Computed values

Calculations on cubic zinc lead telluride (ZnPb3Te4) [P-43m] with TPSS yield an average volume per atom of 43.3 A^3/atom. With r²SCAN+D3(BJ), we obtain for WPtMo2S8 [P-6m2] an average volume per atom of 18.3 A^3/atom. With r2SCAN, we obtain for orthorhombic gallium aluminum phosphide (Ga5AlP6) [C222] an average volume per atom of 20.3 A^3/atom. With rev-vdW-DF2, we obtain for BaAu2GaGe [I-4m2] an average volume per atom of 23.7 A^3/atom. Calculations on tetragonal Ta3TiRh2 intermetallic [P4mm] with MS-B86bl yield an average volume per atom of 16.3 A^3/atom. With r²SCAN-L, we obtain for cubic Nb2CrMn intermetallic [Fm-3m] an average volume per atom of 14.5 A^3/atom. With OFR2, we obtain for tetragonal MgScNS [P4/mmm] an average volume per atom of 14.1 A^3/atom. Calculations on rhombohedral Al2Ni3In intermetallic [R-3m] with PET-OMat-S (machine-learned potential) yield an average volume per atom of 14.4 A^3/atom. Calculations on orthorhombic scandium nickel carbide (ScNiC2) [Amm2] with vdW-DF-C09 yield an average volume per atom of 10.4 A^3/atom. Calculations on cubic LaSrMgIn intermetallic [F-43m] with r2SCAN yield an average volume per atom of 32.6 A^3/atom. When K2Pb2O3 (I213) is measured, the volume is 21.31 Å³/atom (diffraction). With HSE06, we obtain for cubic potassium lead oxide (K2Pb2O3) [I213] an average volume per atom of 22.1 A^3/atom. With PBEsol, we obtain for monoclinic In6BiSbTe4 [C2/m] an average volume per atom of 28.9 A^3/atom. Calculations on Ti2MoAl5 [Pmm2] with rev-vdW-DF2 yield an average volume per atom of 15.6 A^3/atom. Calculations on Ag3TaSSe3 [R3m] with PBEsol yield an average volume per atom of 27.9 A^3/atom. With PET-OMat-S (machine-learned potential), we obtain for P2S2Se [Immm] an average volume per atom of 19.0 A^3/atom. Calculations on hexagonal ScZrNi4Ga2 intermetallic [P-6m2] with PBEsol yield an average volume per atom of 14.1 A^3/atom. With r2SCAN, we obtain for SnHg4S2Te3 [Cm] an average volume per atom of 28.9 A^3/atom. With AM05, we obtain for hexagonal tin silicide (Sn5Si) [P-62m] an average volume per atom of 24.3 A^3/atom. Calculations on monoclinic magnesium mercury selenide (MgHg2Se3) [Cm] with PET-OMat-S (machine-learned potential) yield an average volume per atom of 29.4 A^3/atom. Calculations on cubic yttrium aluminum gallium nitride (Y6AlGaN2) [Fm-3m] with vdW-DF3-opt2 yield an average volume per atom of 21.1 A^3/atom. With SevenNet-l3i5 (machine-learned potential), we obtain for tetragonal CaRhSn5 intermetallic [P4/mmm] an average volume per atom of 24.7 A^3/atom. With MACE-MPA-0 (machine-learned potential), we obtain for trigonal ordered Sn0.25Ge0.75 [P3m1] an average volume per atom of 26.3 A^3/atom. In experiments on LuVO4 (I41/amd) at ambient pressure, the volume is 12.80 Å³/atom (298 K, diffraction). Calculations on zircon-type LuVO4 [I41/amd] (at 6 GPa) with PET-OMat-S (machine-learned potential) yield an average volume per atom of 12.5 A^3/atom. With r2SCAN, we obtain for Au2SbAsS4 [P1] an average volume per atom of 26.4 A^3/atom.